Simulation summary

compound  symmetry  system  functional  remark  result  experimental value
Ba2MgS2Cl2  I4/mmm  -  evGW0@r2SCAN  -  computed smallest direct gap 4.797 eV  -
Na4Be4AsP3  I4mm, No. 107  at 6 GPa  r2SCAN  -  computed band gap 1.9 eV  -
In3GaP2As2  Amm2, No. 38  +1.12% [100]/[010] shear strain  HSE06  -  lowest optical phonon at the zone centre (negative if imaginary) 49.05 cm⁻¹  -
LiAg2Al  Fm-3m, No. 225  -  WC  -  density of states within about 0.2 eV of the Fermi level 0.270 states/eV per atom; mean Fermi velocity 12.25 10⁵ m/s  -
CsVOBrCl3  P1, No. 1  -  r2SCAN  -  highest zone-centre vibration of the computed cell 1064 cm⁻¹; energy of mixing from CsVOCl4 and CsVOBr4 in the C2 structure 1.977 meV/atom  -
MgZn2O3  I4/mmm, No. 139  +0.75% equibiaxial strain in (001)  HSE06  -  computed band gap 3.3 eV  MgZn2O3 (alloy, P63mc): band gap 3.99 eV (film, optical transmission)
TiNbAu  P4/nmm, No. 129  at 8 GPa  HSE06  without LO-TO splitting  highest zone-center phonon 279 cm⁻¹  -
Ge2SeTe  R3m, No. 160  uniaxially strained by +3% along [1-100]  LDA  -  computed band gap 0.2 eV  -
Ni6Ge2Si  P-62m, No. 189  under biaxial strain of +2% in the (0001) plane, other dimensions fixed  PET-OMat-S (machine-learned potential)  -  energy relative to the unstrained cell 11.26 meV/atom; mean in-plane stress, positive in tension 7.426 GPa  -
Mn2IrB2  Cmmm, No. 65  -  HSE06  -  magnetic moment 1.6 μB per atom  -
Ti2PtAgAl2  P-6m2  -  PBEsol  -  computed band gap 0.0 eV  -
Li2BaSnO4  I-42m, No. 121  using the Li2BaGeO4 cell parameters  PBEsol  -  static dielectric constant 9  -
ZnS  P3m1  +2.4% biaxial strain in the (0001) plane, other dimensions held  Stillinger-Weber (force field)  -  energy relative to the unstrained cell 10.92 meV/atom; mean in-plane stress, positive in tension 3.595 GPa  -
CaTiO3  R-3, No. 148  -  r2SCAN  -  elastic constant C44 62.83 GPa; highest zone-centre vibration of the computed cell 699.7 cm⁻¹; Poisson's ratio (Hill average) 0.309; longitudinal speed of sound in a polycrystal 8.046 km/s; transverse speed of sound in a polycrystal 4.232 km/s; elastic Debye temperature 612.4 K  CaTiO3 (orthorhombic, Pnma): longitudinal speed of sound 8.84 km/s (polycrystal); CaTiO3 (perovskite, Pnma): Poisson's ratio 0.25, transverse speed of sound 5.07 km/s (isotropic aggregate), Debye temperature 750 K (from elastic constants, from room-temperature mean sound velocity)
Ga2AlSb3  I-4m2, No. 119  -  HSE06  -  computed smallest direct gap 1.079 eV  -
Sn4GeS4Se6  P3m1, No. 156  -  GW (G₀W₀@r2SCAN)  -  computed smallest direct gap 1.244 eV  -
SrIn2SnO6  R3, No. 146  using the CaIn2SnO6 cell parameters  r2SCAN  -  static dielectric constant 11  -
ScInN2  P-4m2, No. 115  uniaxially strained by +0.75% along [001]  r2SCAN  -  energy relative to the unstrained cell 0.178 meV/atom; uniaxial stress, positive in tension 0.576 GPa  -
Sc2In2YN5  C2/m  -  r2SCAN  -  hole mass (harmonic mean over directions) 0.661 m_e  -
HfRuIrAl  F-43m, No. 216  uniaxially strained by +1% along [111]  GW (G₀W₀@HSE06)  -  computed band gap 0.7 eV  -
LaZn2Al2  P4/mmm, No. 123  -  HSE06  -  formation energy -0.5 eV per atom  -
TaW3V4Ge4  I4mm, No. 107  -  r2SCAN  -  formation energy -0.1 eV per atom  -
TaNb2P3  Imm2, No. 44  -  HSE06  -  computed band gap 0.0 eV  -
Al4ZrTiO10  Amm2  -  r2SCAN  -  volume 11 Å³ per atom  -
BaPdP2  Cmcm, No. 63  -  PET-MAD-S 1.6 (machine-learned potential)  without LO-TO splitting  highest zone-center phonon 274 cm⁻¹  -
Mg2ScAg  P4mm, No. 99  -  r2SCAN  -  density 4.013 g/cm³; mean distance to the nearest neighbour 2.946 Å; lattice constant a 3.442 Å; lattice constant c 7.035 Å; mean distance from the Ag site to its 8 nearest neighbours 2.911 Å  -
TiIrPtAu  Pmmm, No. 47  -  HSE06  -  lowest optical phonon at the zone centre (negative if imaginary) 64.16 cm⁻¹  -
SrCaHf2N4  P4mm  -  HSE06  -  volume 16 Å³ per atom  -
HfGe2TiO8  Imm2, No. 44  -  r2SCAN  -  lowest optical phonon at the zone centre (negative if imaginary) 46.63 cm⁻¹  -
beta-WB  -  uniaxially strained by +1.2% along [010]  r2SCAN-L  -  volume 10 Å³ per atom  unstrained WB (I41/amd): volume 10.27 Å³/atom (diffraction)
B2PN  Amm2  -  SevenNet-0 (machine-learned potential)  doubtful: it includes the strain energy of another functional's geometry  energy of mixing from BN and BP in the Fmm2 structure 390.8 meV/atom  -
Sn2Si2Ge  R3m  -  PBEsol  -  volume 26 Å³ per atom  -